Simulation summary

Calculations on HP-Bi2O3 in P31c (-0.8% biaxial strain in the (0001) plane) with r²SCAN0+SOC yield a cell volume per atom of 16 Å³/atom. When unstrained Bi2O3 (P-421c) is measured, the volume is 16.88 Å³/atom (diffraction).

With HSE06, we obtain for NaAu3TiS4 in P-43m a calculated direct gap E_g,dir of 1.774 eV.

Calculations on Co3IrSb4Te4 in R3 with PBEsol yield a bulk modulus B of 117 GPa.

Calculations on Ti2WIn in P4/mmm with PBEsol yield a heat of formation of -0.2 eV per atom.

With r2SCAN, we obtain for Mg2HfO4 in Fd-3m (at 16 GPa) (remark: without LO-TO splitting) a highest optical phonon frequency at Γ of 865 cm-1.

Calculations on TiSiC2 in P-4m2 (uniaxially strained by +1% along [001]) with MACE-MPA-0 (machine-learned potential) yield an E_strain of 0.465 meV per atom and a tension-positive uniaxial stress of 1.239 GPa.

With optB86b-vdW, we obtain for BaPt4Al in F-43m a N(E) within ~0.2 eV of E_F of 0.321 states/eV per atom.

Calculations on In3B2As5 in Imm2 with MS0 yield a cell volume per atom of 22 Å³/atom.

Calculations on CaBiO2I in I4mm with AM05 yield a heat of formation of -1.8 eV per atom.

Calculations on Zn2ZrO4 in Pbam with PBEsol (remark: without LO-TO splitting) yield a highest optical phonon frequency at Γ of 670 cm-1.

Calculations on Al3PAsSb in Cm with r²SCANh yield a calculated direct gap E_g,dir of 1.665 eV.

Calculations on Hf2NiIr in Fm-3m with PBEsol yield a bulk modulus B of 195 GPa.

Calculations on Sn2GeSi in C2 with PET-OMat-S (machine-learned potential) yield a bulk modulus B of 49 GPa.

Calculations on AgGa2PTe2 in I-4m2 with SevenNet-0 (machine-learned potential) yield a C44 of 16.87 GPa, a ν_VRH of 0.343, an isotropic aggregate V_P of 3.485 km s⁻¹, a polycrystalline transverse sound velocity of 1.704 km s⁻¹ and a Debye temperature Θ_D from the average sound velocity of 188.9 K.

Calculations on Li2Ta2SeS3 in P3m1 (-1.5% uniaxial strain along [1-100]) with r2SCAN yield a lowest zone-center optical phonon frequency (negative if imaginary) of 44.13 cm-1, an ε_∞ (isotropic average) of 11.09 and an isotropically averaged refractive index n(λ → ∞) of 3.331.

With r2SCAN, we obtain for KNa2Hg3SbP in R3m (fixed KNa2Au3SbP cell) a N(E) within ~0.2 eV of E_F of 0.601 states/eV per atom.

With PET-OMAD-S (machine-learned potential), we obtain for In2S2Se in Imm2 a VRH shear modulus G of 9.71 GPa, a Young's modulus (Voigt–Reuss–Hill average) of 25.50 GPa, a ν_VRH of 0.313, an isotropic aggregate V_P of 2.772 km s⁻¹, a polycrystalline transverse sound velocity of 1.446 km s⁻¹ and a Debye temperature Θ_D from the average sound velocity of 161.2 K.

Calculations on Nb2TaVC2 in Cm with PBEsol yield a mass density of 9.390 g/cm3, a ⟨d_NN⟩ of 2.100 Å, an a-axis length of 10.88 Å, a lattice constant b of 3.074 Å, a length of lattice vector c of 5.238 Å and a conventional-cell β of 116.9 °.

Calculations on Al5NAsP2Sb in Cm with SevenNet-l3i5 (machine-learned potential) yield a heat of formation of -0.5 eV per atom.

Calculations on Na2Ca2SbBi in P4mm with HSE06 yield a calculated E_gap of 1.3 eV.

Calculations on NaICl6 in R-3 with r2SCAN yield an ε_s of 8.

With PET-OMat-S (machine-learned potential), we obtain for Cs2LiInCl6 in P-3m1 a VRH shear modulus G of 4.44 GPa, a Young's modulus (Voigt–Reuss–Hill average) of 11.77 GPa, a C11 of 22.86 GPa, a C12 of 7.22 GPa, a C13 of 2.72 GPa and a C33 of 31.28 GPa.

Calculations on Zr3TiS8 in P1 with r2SCAN yield a mean separation ⟨d⟩ between zirconium and its 7 closest neighbors of 2.615 Å.

Calculations on WN in P63/mmc with TPSS yield a cell volume per atom of 10 Å³/atom. In experiments on WN (P-6m2), the volume is 10.23 Å³/atom (diffraction).

With LDA, we obtain for Rb2GeF2Cl4 in I4/mmm a cell volume per atom of 22 Å³/atom.

Calculations on Nb3WCN2 in Imm2 with PBEsol yield an intrinsic resistivity at 300 K of 30 micro-ohm cm.

With r2SCAN, we obtain for CoAuAg2 in R3m a cell volume per atom of 16 Å³/atom.

Calculations on TiSn3S5Se3 in P3m1 with r²SCAN+rVV10 yield a heat of formation of -0.7 eV per atom.

With LDA, we obtain for B2 ScRu in Pm-3m a ν_VRH of 0.340, an isotropic aggregate V_P of 5.647 km s⁻¹, a polycrystalline transverse sound velocity of 2.781 km s⁻¹ and a Debye temperature Θ_D from the average sound velocity of 373.2 K.

Calculations on CrNbWN3 in P3m1 with PET-OMat-S (machine-learned potential) (remark: not the ground state) yield a heat of formation of -0.6 eV per atom.

With HSE06, we obtain for KAuS in Cmcm (remark: doubtful: it relaxed to a cell whose proportions differ from the given one's by over 8%) a calculated E_gap of 3.1 eV.

Calculations on PbMgSnTe3 in Imm2 with mBEEF yield a cell volume per atom of 31 Å³/atom.